Pt3In7 (space group Im-3m) was studied in DFT-LDA, where its crystal density equals 11.19 g cm⁻³, its mean distance to the closest neighbouring atom equals 2.756 Å, its lattice parameter a equals 9.376 Å and its mean radius of the first coordination shell around the indium site equals 2.853 Å. In the lab, it shows a = 9.427 Å (293 K, diffraction).

Ge2SiC (space group Pmm2) (at 12 GPa) was studied in PET-MAD-S 1.6 (machine-learned potential), where its V/N equals 15 Å3/atom.

ordered Sn0.625Si0.375 (space group P3m1, #156) was studied in LAK, where its mean density of states in a window of roughly ±0.2 eV centred on E_F equals 0.091 states/eV per atom.

Within optB88-vdW, PtTe (space group R-3m, #166) (-3.6% biaxial strain in the (10-10) plane) is found to have a mean density of states in a window of roughly ±0.2 eV centred on E_F of 0.524 states/eV per atom, a mean Fermi velocity ⟨v_F⟩ of 7.384 10⁵ m/s, a ΔE vs. the undeformed cell of 17.48 meV per atom and a mean biaxial stress (tension positive) of -3.227 GPa.

Within DFT (PBE), Ag2CuSn (space group Pmm2, #25) is found to have a distance from Ag to its farthest first-shell neighbor of 3.036 Å.

Within MACE-MPA-0+D3(BJ) (machine-learned potential), Ba2GdO6Sb double perovskite is found to have a formation energy per atom of -2.9 eV per atom.

Within DFT (r2SCAN), LaO3Y (space group C2/m, #12) (-1% biaxial strain in the (001) plane) is found to have a distance from O to its farthest first-shell neighbor of 3.001 Å and an out-of-plane strain normal to (001) of 0.516 %.

A sheet of InGaSSe (-0.5% biaxial strain in its plane) was studied in DFT (r2SCAN), where its CBM effective mass equals 0.22 m_0.

YInO3 (space group R32) was studied in DFT (PBEsol) (remark: doubtful), where its m_h* (harmonic average over directions) equals 1.918 m_0.

As2Ga3P (space group Imm2, #44) was studied in GFN1-xTB (tight binding) (remark: without LO-TO splitting), where its ω_max(Γ) equals 308 cm-1.

ordered InGa0.5Al0.5O3 (space group P-6m2, #187) (-2.25% biaxial strain in the (0001) plane, other dimensions held) was studied in WC (remark: doubtful), where its m_h* (harmonic average over directions) equals 1.956 m_0.

Within TPSS, Ag2Te (space group Cmce) (remark: doubtful: it includes the strain energy of another functional's geometry) is found to have a formation energy per atom of 0.1 eV per atom. Experimentally, Ag2Te (P21/c) has a formation enthalpy of -37.2 kJ/mol (298 K).

AsGaP2Sb2 (space group P3m1, #156) was studied in WC, where its formation energy per atom equals 0.1 eV per atom.

pyrite-type GeO2 (at 12 GPa) was studied in DFT (PBEsol) (remark: without LO-TO splitting), where its ω_max(Γ) equals 729 cm-1. Experiment gives GeO2 (rutile, P42/mnm) at ambient pressure a highest zone-centre phonon of 870 cm⁻¹ (single crystal, nonpolarized backscattering Raman).

fluorite-type O2Sn (space group Fm-3m, #225) was studied in SevenNet-l3i5 (machine-learned potential), where its formation energy per atom equals -1.4 eV per atom. As measured, O2Sn (rutile, P42/mnm) has a formation enthalpy of -138.8 kcal/mol.

fcc Ru was studied in WC+SOC, where its mean density of states in a window of roughly ±0.2 eV centred on E_F equals 1.092 states/eV per atom and its mean Fermi velocity ⟨v_F⟩ equals 6.651 10⁵ m/s.

Within DFT (PBE), O9Pb3Ti2Zr (space group P4mm, #99) (+1.5% biaxial strain in the (001) plane, other dimensions held) is found to have a CBM effective mass of 1.01 m_0.

OsAl2 (space group I4/mmm) (+0.8% biaxial strain in the (001) plane) was studied in DFT (PBEsol), where its V/N equals 14 Å3/atom.

Within DFT-LDA, ordered Ta0.75Nb0.25C (space group R-3m, #166) (-1.5% biaxial strain in the (0001) plane) is found to have an out-of-plane strain normal to (0001) of 1.177 %.

Mo4TaTiW2 (space group P4/mmm, #123) (+0.75% biaxial strain in the (001) plane) was studied in EAM (force field), where its ΔE vs. the undeformed cell equals 2.264 meV per atom and its mean biaxial stress (tension positive) equals 2.964 GPa.

Within DFT (PBEsol), cubic GeTe is found to have a bulk elastic modulus of 57 GPa. When GeTe (R3m) is measured, the bulk modulus is 36.7 GPa (resonant ultrasound spectroscopy at room temperature).

perovskite-type NbO3Rb (space group Amm2, #38) (+2.4% uniaxial strain along [001], other dimensions held) was studied in PBE0, where its theoretical minimum vertical band gap equals 5.294 eV.

Within WC, RbKCa2F6 (space group Fm-3m) (+3% uniaxial strain along [001]) is found to have a CBM effective mass of 0.53 m_0.

Within DFT (PBEsol), Mn5CdSe (space group P4/mmm) is found to have a formation energy per atom of 0.3 eV per atom.